r²SCAN+rVV10 predicts that tetragonal MgHg₄Te₅ in I4̄ has a magnetization M of 0.0 μB/atom.
r²SCAN+rVV10 gives the (111) surface of CsI2F in P4/mmm a surface formation energy of 0.2 J/m^2.
r²SCANh predicts that Zr3TiO8 in P1 has a static k value of 22.
PBEsol predicts that a (0 1 0) slab of monoclinic Ni₂GaS₃ in Cc (without spin polarization) has a surface formation energy of 0.6 J/m^2.
r2SCAN predicts that a (0001) slab of hexagonal Zr₄SiC₃ in P6₃/mmc has a surface formation energy of 2.2 J/m^2.
r2SCAN predicts that SrCdIn in C2/m has a magnetization M of 0.0 μB/atom.
r²SCAN, with independent particles predicts that Zintl phase sodium thallide has a film extinction coefficient at 365 nm of 3.01 and a thin-film refractive index (n) at λ = 365 nm of 0.93.
r²SCAN+rVV10 gives orthorhombic La₃InTe₆ in P2₁2₁2 a formation energy per atom of -1.5 eV atom⁻¹.
DD-r²SCANH with spin-orbit coupling predicts that cooperite (platinum monosulfide) has a lowest direct band-to-band transition energy minus band gap in DD-r2SCANH of 0.00 eV.
r2SCAN predicts that orthorhombic TbMn₄Si₂ in Cmmm (remark: 4f moments left out) has a magnetization M of 0.0 μB/atom.
r2SCAN gives the (112) surface of Ir2ZrSi in Cmcm a workfunction of 4.6 eV.
r2SCAN predicts that cubic La₃BiO₆ in I2₁3 has a mean atomic volume of 18 Å3/atom.
r²SCAN+rVV10 gives monoclinic Sn₂P₂Se₆ (tin hexaselenohypodiphosphate) in Pc a bulk modulus of 22 GPa.
r2SCAN predicts that monoclinic TbMoO₄F in P2₁/c has a r2SCAN-BTE κ_l ∥ a at 300 K of 2.56 W m⁻¹ K⁻¹, a κ_ph(300 K) parallel to b from the Peierls–Boltzmann equation at the r²SCAN level of 2.10 W m⁻¹ K⁻¹, a κ_L along c at 300 K (r2SCAN-BTE) of 2.88 W m⁻¹ K⁻¹, a Λ_50 at 300 K (phonon BTE, r2SCAN) of 25.1 nm, an average lattice thermal conductivity κ_L at 300 K without isotope scattering (Boltzmann transport equation, r2SCAN) of 2.50 W m⁻¹ K⁻¹ and a relative weight of four-phonon processes in the scattering of heat-conducting phonons at 300 K (r2SCAN Boltzmann transport) of 16.6 %.
G0W0@r²SCAN gives CsBr3 in Pnma a G0W0 onset of fast impact ionisation for electrons of 10.21 eV, a calculated E_g (G0W0, as used in the ionization rates) of 4.68 eV, a fast impact ionisation onset E_onset for holes (G₀W₀) of 12.8 eV and a G0W0 electron lifetime at 15 eV above the CBM of 1.90 fs.
r²SCAN+rVV10 gives trigonal Cd₅Te₄Se in P3m1 a separation ΔE between the top valence band and the next lower band at the hole band edge of 0.00 eV, a minimum energy spacing between the highest and second-highest valence bands near the band edge of 0.00 eV and an absolute VBM offset between spin channels of 0.00 eV.
r²SCAN+rVV10 predicts that a (0 0 1) slab of monoclinic MgSnAsP in Cc has a surface formation energy of 0.9 J/m^2.
r²SCAN+rVV10 gives orthorhombic SrO₃ in Aea2 a calculated bandgap energy of 2.9 eV.
r2SCAN predicts that SrGd2O4 in Pnma has a volumetric mass density of 7.31 g/cc, a ΔE vs. competing phases of -1 meV/atom and an atomization energy per atom of 6.54 eV atom⁻¹.
r2SCAN predicts that a (0001) slab of rhombohedral GdY₂Ni₉ in R3̄m has a surface formation energy of 1.7 J/m^2.
G0W0@r²SCAN (with r²SCAN's spin-orbit coupling added) predicts that orthorhombic BiNb₂O₆F in Imma has a calculated spin-orbit-corrected G0W0 minimum direct gap of 3.16 eV and a calculated direct QP gap minus fundamental QP gap (G_0W_0, SOC included) of 0.03 eV.
r²SCAN+rVV10 predicts that orthorhombic Ba₃Rh₂In₂ in Pbcm has a calculated bandgap energy of 0.0 eV.
HSE06+D3 predicts that orthorhombic Na₂PtSe₂ in Cmc2₁ (remark: with a line 79% as strong at 65 cm⁻¹) has a dominant Raman peak frequency from the HSE06 hybrid functional of 202 cm-1.
r2SCAN gives monoclinic Pb₂MoO₅ (lead oxymolybdate) in C2/m a calculated bandgap energy of 3.1 eV. Experimentally, it has a band gap of 4.25 eV (single crystal, optical absorption edge).